First-principles data

Q: What does r2SCAN+D3(BJ) give for TiMo2TaS8 (#187)?
A: The mean atomic volume is 18.6 Å³ per atom.

Task: estimate the PET-OMat-S (machine-learned potential) result for NbSbTe (#129).
Answer: mean atomic volume 24.2 Å³ per atom

Task: estimate the r2SCAN+D3(BJ) result for In2SeS (P-6m2) (+1% biaxial strain in the (0001) plane).
Answer: mean atomic volume 28.4 Å³ per atom

Q: What does PET-OMat-S (machine-learned potential) give for Hf2B3C (#44) (under uniaxial strain of -3% in the [010] direction)?
A: The mean atomic volume is 9.5 Å³ per atom.

Q: What does r²SCAN give for Ta3Si5C8 (P3m1)?
A: The mean atomic volume is 11.8 Å³ per atom.

Task: estimate the rev-vdW-DF2 result for TiSnPtS6 (R3) (+2% biaxial strain in the (0001) plane).
Answer: mean atomic volume 21.0 Å³ per atom

Q: What does PET-OMAD-S (machine-learned potential) give for La2Pd3CuSi4 (#115)?
A: The mean atomic volume is 17.6 Å³ per atom.

In the lab, ZrS (P4/nmm) shows a volume of 19.88 Å³/atom (diffraction).
Task: estimate the MACE-MPA-0 (machine-learned potential) result for ZrS (#129).
Answer: mean atomic volume 18.1 Å³ per atom